Simulation summary

With DFT (r2SCAN), we obtain for orthorhombic HfWTi$_2$Si$_4$ [Pmm2, No. 25] a lattice constant a of 3.066 Å, a lattice constant b of 8.189 Å, a lattice constant c of 4.922 Å, a density of 7.667 g/cm³, a mean distance to the nearest neighbour of 2.623 Å and a shortest distance from Ti to its first shell of neighbours of 2.585 Å.

Calculations on Ru2FeAl [Fm-3m] with DFT-PBEsol (remark: not the ground state) yield a Poisson's ratio (Hill average) of 0.277, a longitudinal speed of sound in a polycrystal of 6.638 km/s, a transverse speed of sound in a polycrystal of 3.689 km/s and an elastic Debye temperature of 522.6 K.

Calculations on wurtzite HgSe [P63mc] with SOGGA yield a bulk modulus of 53 GPa. In the lab, HgSe (F-43m) shows a bulk modulus of 48.3 GPa.

With PET-OMat-S (machine-learned potential), we obtain for orthorhombic La$_2$AgAuGa$_4$ [Amm2, No. 38] a volume of 21.6 Å³ per atom.

Calculations on trigonal La$_6$Co$_2$Pd [P-31m, No. 162] (ordered, space group P-31m, 33% unlike pairs) with BEEF-vdW yield a density of states within about 0.4 eV of the Fermi level of 1.221 states/eV per atom and an energy relative to the P-31m order with 67% unlike pairs of 9.277 meV/atom.

Calculations on orthorhombic CoPtPd$_2$ [Pmm2, No. 25] with MACE-MPA-0 (machine-learned potential) yield a volume of 14.5 Å³ per atom.

With optB88-vdW, we obtain for Tl2CdZnF6 [Fm-3m] an energy of formation of -2.29 eV per atom.

Calculations on hexagonal SrLa$_2$Ni$_3$Ag$_3$ [P-62m, No. 189] with WC (remark: doubtful: it includes the strain energy of another functional's geometry) yield an energy of formation of -0.07 eV per atom.

With hybrid DFT (HSE06), we obtain for Mg2BeS2Te [Cmc21] a theoretical smallest direct gap of 3.951 eV.

Calculations on tetragonal Sc$_2$Pt$_9$Ga [P4/mmm, No. 123] with PBEsol+SOC yield a density of states within about 0.4 eV of the Fermi level of 0.606 states/eV per atom.

With MACE-MPA-0 (machine-learned potential), we obtain for Pb5Zn2Se2Te5 [R3m] (remark: without LO-TO splitting) a top optical phonon of 157 cm⁻¹.

Calculations on TaMnPt6 [P4/mmm] with PET-OMat-S (machine-learned potential) (remark: without LO-TO splitting) yield a top optical phonon of 185 cm⁻¹.

Calculations on trigonal PbMnWO$_6$ [P312, No. 149] (↑↑↓↓ spin order) with DFT-PBEsol yield a theoretical band gap of 1.08 eV.

With PBEsol+DMFT, we obtain for orthorhombic TaMo$_3$ [Immm, No. 71] a theoretical band gap of 0.00 eV.

With TM, we obtain for monoclinic Mg$_2$PbZnTe$_4$ [Pm, No. 6] a median energy of the optical transitions of 3.985 eV.

Calculations on B2 IrAl [Pm-3m, No. 221] ((111) biaxial strain, ε = +0.75%) with SCAN+rVV10 (remark: doubtful) yield a density of states within about 0.2 eV of the Fermi level of 0.246 states/eV per atom and a mean Fermi velocity of 4.311 10⁵ m/s.

Calculations on Sn3NO4F3 [R3] with DFT-PBEsol yield a mean electron mass of 1.93 electron masses.

Calculations on triclinic C$_4$H$_4$O$_2$ [P-1, No. 2] (under 1 GPa) with DFT (LDA) (remark: doubtful) yield a hole mass (harmonic mean over directions) of 2.832 m_e.

With EAM (force field), we obtain for Ni3Co4Pt3 [P3m1] a shear modulus (Hill average) of 55.63 GPa, a Young's modulus (Hill average) of 151.8 GPa, an elastic constant C11 of 263.9 GPa, an elastic constant C12 of 169.6 GPa, an elastic constant C13 of 133.2 GPa and an elastic constant C33 of 276.6 GPa.

Calculations on rhombohedral TaMo$_2$C$_2$ [R-3m, No. 166] with AM05 yield a density of states within about 0.2 eV of the Fermi level of 0.482 states/eV per atom.

Calculations on CaO [Pm-3m] with DFT-PBEsol yield a volume of 12.1 Å³ per atom. In the lab, CaO (Fm-3m) shows a volume of 13.92 Å³/atom (298 K, diffraction).

With PET-OMat-S (machine-learned potential), we obtain for hexagonal molybdenum monoarsenide [P6$_3$/mmc, No. 194] a volume of 16.3 Å³ per atom.

With SG4, we obtain for MoMnAs [P-43m] a density of states within about 0.4 eV of the Fermi level of 0.470 states/eV per atom.

Calculations on monoclinic Cu$_2$SiS$_3$ [Cc, No. 9] (under 10 GPa) with hybrid DFT (HSE06) yield a theoretical smallest direct gap of 2.717 eV and a hole mass (harmonic mean over directions) of 0.685 m_e. When Cu2SiS3 (Cc) at ambient pressure is measured, the band gap is 2.56 eV (powder).

With DFT (r2SCAN), we obtain for monoclinic Rb$_2$LaInO$_4$ [P2/m, No. 10] a volume of 17.7 Å³ per atom.

With DFT (r2SCAN), we obtain for rhombohedral ordered Ta$_{0.5}$Nb$_{0.5}$VO$_3$ [R3, No. 146] (ferromagnetic (0001) planes stacked antiferromagnetically) a density of 7.005 g/cm³ and a mean distance to the nearest neighbour of 2.030 Å.

With DFT-PBEsol, we obtain for rocksalt cadmium monoxide ((001) biaxial strain, ε = +1.6%) a volume of 13.1 Å³ per atom. Measurements on unstrained CdO (Fm-3m) find a volume of 12.95 Å³/atom (diffraction).

Calculations on orthorhombic ordered TiMo$_{0.5}$W$_{0.5}$Ag$_3$Al$_3$ [Fmmm, No. 69] (under uniaxial strain of -2.4% in the [010] direction) with EAM (force field) yield an energy relative to the unstrained cell of 1.338 meV/atom and a uniaxial stress, positive in tension of -1.018 GPa.

Calculations on monoclinic ordered Ba$_{1.5}$Ca$_{0.5}$LaN$_2$ [Pm, No. 6] (under 4.5 GPa) with DFT-PBEsol yield a density of states within about 0.2 eV of the Fermi level of 0.332 states/eV per atom.

Calculations on tetragonal Li$_2$PbGeSe$_4$ [I-42m, No. 121] with DD-PBE0 yield a theoretical smallest direct gap of 2.202 eV.

With DFT-PBEsol, we obtain for rhombohedral SnZn$_3$Se$_3$Te [R3m, No. 160] a theoretical band gap of 0.00 eV.

Calculations on trigonal NaSr$_3$Ta$_2$O$_9$ [P-3m1, No. 164] with MACE-MPA-0 (machine-learned potential) (remark: without LO-TO splitting) yield a top optical phonon of 817 cm⁻¹.